Experiment gives Sn (Fd-3m) a volume of 34.19 Å³/atom (diffraction). According to MACE-MPA-0 (machine-learned potential), α-Sn has a volume of 36 Å³/atom.
As measured, ZnTe (P63mc) has a volume of 27.59 Å³/atom (diffraction). According to bond-order (force field), wurtzite ZnTe in P63mc has a volume of 27 Å³/atom.
Experiment gives SnAuMg (F-43m) a volume of 21.95 Å³/atom (diffraction). At the TPSS level, half-Heusler SnAuMg shows a volume of 23 Å³/atom.
As measured, BiAgBa (P63/mmc) has a volume of 32.17 Å³/atom (293 K, diffraction). According to DFT-PBEsol, hexagonal BiAgBa in P6_3/mmc has a volume of 32 Å³/atom.
According to PET-MAD-S 1.6 (machine-learned potential), tetragonal TiTaC2 in P4/mmm has a volume of 11 Å³/atom.
When unstrained Ag2F (P-3m1) is measured, the volume is 14.56 Å³/atom (diffraction). According to DFT-PBEsol, silver subfluoride (Ag2F) (+2% uniaxial strain parallel to [1-100]) has a volume of 14 Å³/atom.
According to PBE+rVV10L, trigonal AlSc2N3 in P-3m1 has a volume of 10 Å³/atom.
According to PET-OMAD-S (machine-learned potential), SnZrSe4 in I-4 has a volume of 30 Å³/atom.
Experimentally, Sn2Ni3S2 (R-3m) has a volume of 16.19 Å³/atom (diffraction). At the SevenNet-l3i5 (machine-learned potential) level, shandite-type Sn2Ni3S2 in R-3m shows a volume of 17 Å³/atom.
At the PET-OMAD-S (machine-learned potential) level, tetragonal NiRuHfSi2 in I-4m2 shows a volume of 14 Å³/atom.
Measurements on Ga2Y (P6/mmm) at ambient pressure find a volume of 21.10 Å³/atom (diffraction). At the DFT-PBEsol level, hexagonal Ga2Y in P6/mmm (at a pressure of 1 GPa) shows a volume of 20 Å³/atom.
At the DFT-PBEsol level, Ca3Sb2 in P-3m1 shows a volume of 32 Å³/atom.
Measurements on unstrained Ti (P63/mmc) find a volume of 17.66 Å³/atom (diffraction). At the optB86b-vdW level, fcc Ti (+0.8% equibiaxial strain in (111)) shows a volume of 17 Å³/atom.
According to DFT-PBEsol, cubic Sc4SN3 in Pm-3m has a volume of 13 Å³/atom.
According to PET-OMAD-S (machine-learned potential), InBNP in R3m has a volume of 14 Å³/atom.
At the DFT-PBEsol level, Ba4Te3Se in Pm-3m shows a volume of 40 Å³/atom.
Experiment gives PdSb (P63/mmc) a volume of 20.10 Å³/atom (diffraction). According to LAK, sudburyite (PdSb) has a volume of 22 Å³/atom.
At the LAK level, cubic GaPdLi2 in F-43m shows a volume of 15 Å³/atom.
According to GFN1-xTB (tight binding), tetragonal ordered Si0.5Ge0.25Sn0.25 in P-4m2 (-1% equibiaxial strain in (001)) has a volume of 25 Å³/atom.
In experiments on CaFCl (P4/nmm) at ambient pressure, the volume is 17.23 Å³/atom (diffraction). At the DFT-PBEsol level, rorisite (CaFCl) in P4/nmm (at a pressure of 6 GPa) shows a volume of 15 Å³/atom.
Measurements on NaBr (Fm-3m) at ambient pressure find a volume of 26.65 Å³/atom (305 K, diffraction). At the PET-OMAD-S (machine-learned potential) level, rock-salt NaBr in Fm-3m (at 0.5 GPa) shows a volume of 26 Å³/atom.
According to DFT-PBEsol, trigonal GaBP2 in P3m1 (at a pressure of 6 GPa) has a volume of 15 Å³/atom.
In the lab, CuAu (P4/mmm) at ambient pressure shows a volume of 14.39 Å³/atom (diffraction). At the DFT-PBEsol level, CuAu I (at a pressure of 12 GPa) shows a volume of 13 Å³/atom.
At the DFT-PBEsol level, RbCaSb in P4/nmm shows a volume of 40 Å³/atom.
At the DFT-PBEsol level, trigonal Mg2ZnN2 in P-3m1 shows a volume of 11 Å³/atom.
At the PET-MAD-S 1.6 (machine-learned potential) level, trigonal WTa2CN2 in P3m1 shows a volume of 11 Å³/atom.
Experiment gives NiSi2 (Fm-3m) a volume of 13.17 Å³/atom (diffraction). According to DFT-PBEsol, fluorite-type NiSi2 has a volume of 13 Å³/atom.
When KF (Fm-3m) is measured, the volume is 19.11 Å³/atom (diffraction). At the PET-OMat-S (machine-learned potential) level, cubic KF in Fm-3m shows a volume of 20 Å³/atom.
In experiments on SrSe (Fm-3m), the volume is 30.23 Å³/atom (diffraction). According to PET-OMAD-S (machine-learned potential), rock-salt SrSe has a volume of 30 Å³/atom.
At the PET-MAD-S 1.6 (machine-learned potential) level, tetragonal Al2InBN4 in P-42m (+1% uniaxial strain parallel to [001]) shows a volume of 10 Å³/atom.
Measurements on Cs2SiF6 (Fm-3m) find a volume of 19.52 Å³/atom (diffraction). According to SevenNet-0 (machine-learned potential), cubic Cs2SiF6 in Fm-3m has a volume of 21 Å³/atom.
Experiment gives Na2Te (Fm-3m) a volume of 32.60 Å³/atom (diffraction). According to r²SCAN+D3(BJ), cubic Na2Te in Fm-3m has a volume of 31 Å³/atom.